When MgCO3 (R-3c) is measured, the formation enthalpy is -1112.9 kJ/mol (298 K). At the DFT-r2SCAN level, magnesite (MgCO3) (R-3c) shows an enthalpy of formation of -2.2 eV/atom. When Rh (Fm-3m) is measured, the bulk modulus is 270 GPa. According to DFT-r2SCAN, Rh has a K_0 of 284 GPa. At the DFT-r2SCAN level, tetragonal NbMn2Pd9 intermetallic (P4/mmm) shows a mean surface energy of the equilibrium morphology of 1.641 J m-2, a Wulff shape flatness of 1.13, a sphericity of the Wulff shape of 0.93 and a formation energy ΔE_f for a 5 nm crystallite of -0.187 eV/atom. According to an optimally tuned hybrid (PBE-based), MgZn4S5 (P3m1) has a SR exact-exchange weight from optimal tuning of 42.3 % and a Wannier function spread (tuning orbital) of 1.96 Å². According to DFT-r2SCAN, Mn2FeAl3 (C2/m) has a D_calc of 5.03 g cm⁻³, an energy above the convex hull of competing phases of 7 meV per atom, an atomisation energy per atom of 3.95 eV/atom and an electronic density of states at the Fermi level N(E_F) of 0.57 per eV per atom. According to DFT-r2SCAN, Cu2Ga2TeS3 (C2) has an average volume per atom of 21 Å^3/atom. According to DFT-r2SCAN, the (2-1-11) surface of Mg2Al7 (P-31m) has a surface formation energy of 0.8 J m-2. At the r²SCAN+rVV10 level, monoclinic Sc8As4Se3 (C2/m) shows a shear elastic modulus of 55 GPa and an E of 136 GPa.